GGA-PBEsol predicts that MnZnAl4Te8 (manganese zinc aluminum telluride) (space group C2) (+1% biaxial strain in the (001) plane, other dimensions held) has a calculated band gap of 0.50 eV.
GGA-PBEsol gives BaZnF4 (barium zinc fluoride) (space group Cmc21) (-0.5% uniaxial strain along [100]) a calculated band gap of 4.60 eV.
HSE06@PBE predicts that HfZrGe2O8 (space group P2) has a calculated band gap of 5.15 eV.
HSE predicts that Sr2ZrTiO6 (strontium zirconium titanium oxide) (space group P4mm) (on the lattice of Ba2ZrTiO6) has a calculated band gap of 4.10 eV.
GGA-PBE predicts that WMoS2Se2 (space group P-6m2) (+1% uniaxial strain along [1-100], other dimensions held) has a calculated band gap of 0.52 eV. Experiment gives WMoS2Se2 (alloy, P63/mmc) an optical gap of 1.74 eV (nanostructure, UV-Vis absorbance).
GGA-PBE predicts that ScTa intermetallic (space group P-3m1) has a calculated band gap of 0.00 eV.
PBE+D3(BJ) gives ordered Cd0.5Zn0.5Se (space group P3m1) (+1.5% uniaxial strain along [0001], other dimensions held) a calculated band gap of 0.60 eV. Experimentally, unstrained Cd0.5Zn0.5Se (alloy, F-43m) has a band gap of 2.1 eV (experimental value quoted from Adachi's 2009 compilation).
DFT-LDA predicts that wurtzite MgTe has a calculated band gap of 2.43 eV. As measured, it has a band gap of 3.49 eV (β, wurtzite, direct).